DFT results

When Nb2O5 (Pbam) (+1.5% biaxial strain in the (001) plane) is calculated with DFT (LDA), the calculated direct band gap is 2.489 eV. Experiment gives unstrained Nb2O5 (orthorhombic, Pbam) a band gap of 3.5 eV.
When InAl2Sb3 (P3m1) (+1% uniaxial strain along [1-100]) is calculated with DFT-PBE, the E_strain is 0.667 meV per atom and the stress along the uniaxial loading direction (positive for tension) is 0.667 GPa.
When Cu3 Ni3 Sn2 (R-3m) is calculated with MACE-MPA-0 (machine-learned potential), the c11 is 221.1 GPa, the c12 is 109.2 GPa, the c13 is 80.35 GPa, the c33 is 230.3 GPa and the c44 is 23.47 GPa.
When Co2 Ru2 Ta1 Ti1 (Imm2) is calculated with PET-OMat-S (machine-learned potential) (remark: without LO-TO splitting), the highest phonon wavenumber at q = 0 (without LO–TO splitting) is 338 1/cm.
We ran PET-OMAD-S (machine-learned potential) on Cd6 Se5 Te1 (R3) and found that its modulus of rigidity (Hill average) is 13.90 GPa, its VRH Young's modulus is 38.07 GPa, its c11 is 67.10 GPa, its c12 is 41.43 GPa, its c13 is 35.08 GPa and its c33 is 78.79 GPa.
We ran GW (G₀W₀@PBE) on ordered BaZr0.5Ti0.5O3 (P4mm) (remark: doubtful: differences from other cells or methods may come from unequal k-meshes, smearings or other settings) and found that its calculated Eg is 3.9 eV. Experiment gives BaZr0.5Ti0.5O3 (alloy, Pm-3m) a band gap of 3.3 eV (diffuse reflectance).
We ran rigid-ion Morse (force field) on Sn3GeO8 (I-42m) and found that its mean atomic volume is 11 A^3/atom.
We ran EAM (force field) on MoSi2-type TaNi2 (15 GPa) (remark: doubtful: it relaxed to a cell whose proportions differ from the given one's by over 8%) and found that its mean atomic volume is 12 A^3/atom. Measurements on TaNi2 (I4/mmm) at ambient pressure find a volume of 13.11 Å³/atom (diffraction).